Simulation summary

W₃VCN₃ (Pmm2) was studied in r2SCAN, where its total EPC strength λ equals 0.531 and its conduction-electron mean free path at room temperature equals 5.522 nm.
Al₄PtRu₃ (Pmmm) was studied in r2SCAN, where its total EPC strength λ equals 0.250 and its conduction-electron mean free path at room temperature equals 14.35 nm.
CaIrCu (Imma) was studied in r2SCAN, where its total EPC strength λ equals 0.816 and its conduction-electron mean free path at room temperature equals 3.249 nm.
Within r2SCAN, Sn₂Cu (Fm3̄m) is found to have a total EPC strength λ of 0.481 and a conduction-electron mean free path at room temperature of 11.62 nm.
Mo₄ZrSc (F4̄3m) was studied in r2SCAN, where its total EPC strength λ equals 0.411 and its conduction-electron mean free path at room temperature equals 5.996 nm.
Within PBEsol, TaW2 (Cmme) is found to have a total EPC strength λ of 0.246 and a conduction-electron mean free path at room temperature of 16.34 nm.
Within PBEsol, trigonal BaSi2 (P-3m1) (-2.25% biaxial strain in the (11-20) plane, other dimensions held) is found to have a total EPC strength λ of 0.436 and a conduction-electron mean free path at room temperature of 7.697 nm.
CoPtO₂ delafossite (shear strain of +1.5% between the [0001] and [112̄0] directions) was studied in r2SCAN, where its total EPC strength λ equals 0.065 and its conduction-electron mean free path at room temperature equals 66.36 nm.
Within r2SCAN, Zr₆C₅ (C2/m) (in the Ti₆C₅ lattice) is found to have a total EPC strength λ of 0.242 and a conduction-electron mean free path at room temperature of 17.19 nm.
In the lab, unstrained NbC (rock salt, Fm-3m) shows an electron–phonon coupling constant of 0.6 (powder, by McMillan's formula, specific heat and Tc with McMillan formula). Within PBEsol, cubic NbC (under biaxial strain of +2% in the (110) plane) is found to have a total EPC strength λ of 0.920 and a conduction-electron mean free path at room temperature of 3.429 nm.
AgCu2Sn (Ama2) was studied in r2SCAN, where its total EPC strength λ equals 0.394 and its conduction-electron mean free path at room temperature equals 10.97 nm.
Within r2SCAN, Al₂YLa (Amm2) is found to have a total EPC strength λ of 0.391 and a conduction-electron mean free path at room temperature of 3.507 nm.
MoWTaHf (Cmm2) (in the TiTaWMo lattice) was studied in PBEsol, where its total EPC strength λ equals 0.617 and its conduction-electron mean free path at room temperature equals 6.231 nm.
Rh7Al (Fm-3m) was studied in r2SCAN, where its total EPC strength λ equals 0.380 and its conduction-electron mean free path at room temperature equals 6.739 nm.
Within PBEsol, SnCu (Cmcm) is found to have a total EPC strength λ of 0.430 and a conduction-electron mean free path at room temperature of 12.46 nm.
CuNiYMg (F4̄3m) was studied in r2SCAN, where its total EPC strength λ equals 0.627 and its conduction-electron mean free path at room temperature equals 4.510 nm.
Within r2SCAN, Co₂MoTa (Pmmm) is found to have a total EPC strength λ of 0.728 and a conduction-electron mean free path at room temperature of 4.772 nm.
ZrHfRu2 (Fm-3m) was studied in r2SCAN, where its total EPC strength λ equals 0.133 and its conduction-electron mean free path at room temperature equals 38.59 nm.
V₆C₃N₂ (C2/m) (in the Ti₆C₃N₂ lattice) was studied in r2SCAN, where its total EPC strength λ equals 0.726 and its conduction-electron mean free path at room temperature equals 2.312 nm.
Within PBEsol, GaAl2N2P (P3m1) (-2.25% uniaxial strain along [11-20]) is found to have a total EPC strength λ of 0.318 and a conduction-electron mean free path at room temperature of 12.80 nm.
W6AlSi (Pm-3) was studied in r2SCAN, where its total EPC strength λ equals 0.526 and its conduction-electron mean free path at room temperature equals 5.836 nm.
Within r2SCAN, Ta₂CN (Cmc2₁) is found to have a total EPC strength λ of 0.529 and a conduction-electron mean free path at room temperature of 4.195 nm.
Within r2SCAN, ScSi₂ (Cmcm) is found to have a total EPC strength λ of 0.441 and a conduction-electron mean free path at room temperature of 7.821 nm.
NbZr2TiN4 (Pmm2) was studied in r2SCAN, where its total EPC strength λ equals 0.620 and its conduction-electron mean free path at room temperature equals 4.160 nm.